hexagonal PbPt / DFT-PBE / C33 200.3 GPa / C44 30.62 GPa / ν_H 0.354 / speed of sound (longitudinal, polycrystalline) 2.994 km s⁻¹ / speed of sound (shear waves, polycrystal) 1.423 km s⁻¹ / Θ_D (elastic) 167.1 K
PbCdO2 (P4mm, No. 99), 3 GPa / GLLB-SC (remark: doubtful) / conduction-band effective mass 0.72 m_e
TaHfN2 (P-6m2, No. 187) / DFT-PBE / density of electronic states g(E) within roughly 0.2 eV on either side of the Fermi level 0.335 states/eV per atom / mean carrier speed at the Fermi energy 4.822 10⁵ m/s
Pb2STe (R-3m, No. 166) / DFT-PBEsol / C33 71.97 GPa / C44 47.36 GPa / ν_H 0.263 / speed of sound (longitudinal, polycrystalline) 3.337 km s⁻¹ / speed of sound (shear waves, polycrystal) 1.891 km s⁻¹ / Θ_D (elastic) 203.1 K
HfSc2BaO6 (P4/mmm, No. 123) / CHGNet 0.3.0 (machine-learned potential) (remark: without LO-TO splitting) / ω_max(Γ) 797 1/cm
W2Mo2SSe7 (P3m1), -1.5% biaxial strain in the (0001) plane / GFN1-xTB (tight binding) / hole eff. mass (directional harmonic avg.) 1.390 m_e / E_strained − E_unstrained 4.945 meV/atom / direction-averaged in-plane stress σ_ip (positive for tension) -2.846 GPa
Ag5Ti2F13 (C2/m) / PET-MAD-S 1.6 (machine-learned potential) / G_H 15.72 GPa / isotropic Young's modulus in the Voigt–Reuss–Hill (VRH) scheme 43.48 GPa
Pb2Zr2P3Cl3 (P-6m2) / PET-MAD-S 1.6 (machine-learned potential) (remark: without LO-TO splitting) / ω_max(Γ) 324 1/cm
In5Cl9 (R-3c), +1.2% biaxial strain in the (0001) plane / DFT-PBEsol / conduction-band effective mass 0.58 m_e
lead iron tantalate (P4/mmm, No. 123) / PET-OMat-S (machine-learned potential) / lowest zone-centre optic mode frequency (negative when imaginary) -89.46 1/cm
GaAlAg2Se4 (I-4, No. 82) / DFT-PBE / C13 43.91 GPa / C33 62.55 GPa / C44 22.66 GPa
BiGaO3 (R-3c, No. 167) / DFT-r2SCAN / conduction-band effective mass 0.45 m_e
AlInN2 (P3m1, No. 156) / MS2 / computed bandgap 1.03 eV; vs lab value: Al0.5In0.5N (alloy, wurtzite, P63mc): optical gap 2.56 eV (film, sputtered on sapphire, degenerate n-type 10^20-10^21 cm-3, Burstein-Moss shifted)
Ga2BaH2 (P-3m1, No. 164) / DFT-r2SCAN / density of electronic states g(E) within roughly 0.2 eV on either side of the Fermi level 0.042 states/eV per atom
rhombohedral antimony (R-3m, No. 166), (0001) biaxial strain, ε = -2% / DFT-PBEsol / cell parameter a 4.238 Å / lattice parameter c 11.29 Å / ρ 6.907 g/cm3 / average nearest-neighbour interatomic distance 2.916 Å / shortest Sb nearest-neighbour distance 2.916 Å / distance from antimony to the furthest atom in its first coordination sphere 3.276 Å; vs lab value: unstrained Sb (R-3m): a = 4.31, c = 11.279 Å (powder, 298 K); unstrained Sb (antimony, A7 (arsenic type), R-3m): density 6.7 g/cm³
InSbTe3 (R3m, No. 160) / rVV10 (remark: doubtful) / density of electronic states g(E) within roughly 0.2 eV on either side of the Fermi level 0.196 states/eV per atom